{"formula": "chalcopyrite CuGaTe₂", "xc": "r2SCAN+rVV10", "volume [Å³/atom]": 27.0}
{"formula": "Ba8TiW16O51(TeO3)7", "sg": "Cm", "xc": "r2SCAN", "volume [Å³/atom]": 14.9}
{"formula": "Nb3GeC", "sg": "Cmcm", "xc": "r2SCAN", "volume [Å³/atom]": 14.8}
{"formula": "tetragonal Ge2 Mg1 Pr2", "sg": "P4/mbm, tetragonal", "lab value": "volume = 24.42 Å³/atom (diffraction)", "xc": "r2SCAN", "volume [Å³/atom]": 25.1}
{"formula": "tetragonal In1 Zn2 Zr1", "sg": "P4/mmm, tetragonal", "xc": "r2SCAN", "volume [Å³/atom]": 18.1}
{"formula": "Na3OsO4(OH)2", "sg": "P21/m", "lab value": "volume = 11.71 Å³/atom (293 K, diffraction)", "xc": "r2SCAN", "volume [Å³/atom]": 11.4}
{"formula": "Ba4Sb3", "sg": "I-43d", "xc": "r2SCAN+rVV10", "volume [Å³/atom]": 40.7}
{"formula": "tetragonal Ba1 Mn4 O8", "sg": "I4/m, tetragonal", "xc": "r2SCAN", "volume [Å³/atom]": 10.9}
{"formula": "orthorhombic B1 Hf4 N2", "sg": "Cmcm, orthorhombic", "xc": "r2SCAN", "volume [Å³/atom]": 13.6}
{"formula": "orthorhombic La1 Rh1 Zn1", "sg": "Pnma, orthorhombic", "xc": "r2SCAN+rVV10", "volume [Å³/atom]": 20.3}
{"formula": "Re2Si", "sg": "I4/mmm", "xc": "r2SCAN", "volume [Å³/atom]": 13.5}
{"formula": "rhombohedral Ag8 Ga7 O16 Rh1", "sg": "R-3m, rhombohedral", "xc": "HSE06", "volume [Å³/atom]": 12.1}
{"formula": "orthorhombic As1 N3 Zn2", "sg": "Cmc2₁, orthorhombic", "xc": "HSE06", "volume [Å³/atom]": 11.5}
{"formula": "monoclinic As3 Ge2 Sn1", "sg": "C2/m, monoclinic", "xc": "optB86b-vdW", "volume [Å³/atom]": 24.9}
{"formula": "Sr2Sn", "sg": "Pnma", "lab value": "volume = 37.95 Å³/atom (diffraction)", "xc": "HSE06+D3", "volume [Å³/atom]": 35.4}
{"formula": "Cd15Be8PdO24", "sg": "P1", "xc": "r2SCAN", "volume [Å³/atom]": 12.0}
{"formula": "trigonal Bi2 Ge2 S5", "sg": "P-3m1, trigonal", "xc": "r2SCAN+rVV10", "volume [Å³/atom]": 23.2}
{"formula": "monoclinic Cr1 Pd1 Te4", "sg": "P2/m, monoclinic", "xc": "r2SCAN+rVV10", "volume [Å³/atom]": 25.5}
{"formula": "Ni6Zn5Ga", "sg": "P2/m", "xc": "r2SCAN", "volume [Å³/atom]": 11.6}
{"formula": "tetragonal Ag3 Hg2 In3 Te8", "sg": "P-4, tetragonal", "xc": "r2SCAN", "volume [Å³/atom]": 34.4}
{"formula": "orthorhombic Ga1 Te1 Y2", "sg": "Cmcm, orthorhombic", "xc": "r2SCAN", "volume [Å³/atom]": 26.5}
{"formula": "RhTe2", "sg": "Pa-3", "lab value": "volume = 22.27 Å³/atom (diffraction)", "xc": "r2SCAN+rVV10", "volume [Å³/atom]": 22.6}
{"formula": "rhombohedral Ta2 W5", "sg": "R-3m, rhombohedral", "xc": "LDA", "volume [Å³/atom]": 15.8}
{"formula": "orthorhombic Li1 Si31 Y16", "sg": "Fmm2, orthorhombic", "xc": "r2SCAN", "volume [Å³/atom]": 19.1}
{"formula": "trigonal Ge2 Mn13", "sg": "P-3m1, trigonal", "xc": "r2SCAN", "volume [Å³/atom]": 14.7}
{"formula": "cubic Ta1 Tc1", "sg": "Pm-3m, cubic", "lab value": "volume = 15.96 Å³/atom (diffraction)", "xc": "r2SCAN", "volume [Å³/atom]": 15.9}
{"formula": "triclinic Nb1 Se5 Ti1", "sg": "P-1, triclinic", "xc": "r2SCAN+rVV10", "volume [Å³/atom]": 22.3}
{"formula": "orthorhombic Nb1 Ti2 Tl1", "sg": "Cmcm, orthorhombic", "xc": "r2SCAN", "volume [Å³/atom]": 18.3}
{"formula": "orthorhombic Cs1 Te3 Y1 Zn1", "sg": "Cmcm, orthorhombic", "lab value": "volume = 35.46 Å³/atom (153 K, diffraction)", "xc": "r2SCAN", "volume [Å³/atom]": 36.9}
{"formula": "tetragonal Ga1 Li3 Pd2", "sg": "I4₁/amd, tetragonal", "xc": "r2SCAN", "volume [Å³/atom]": 13.8}
{"formula": "triclinic Ge8 Se7 Te1", "sg": "P-1, triclinic", "xc": "r2SCAN+D4", "volume [Å³/atom]": 24.6}
{"formula": "Sr2As2O7", "sg": "C2/m", "xc": "r2SCAN", "volume [Å³/atom]": 16.2}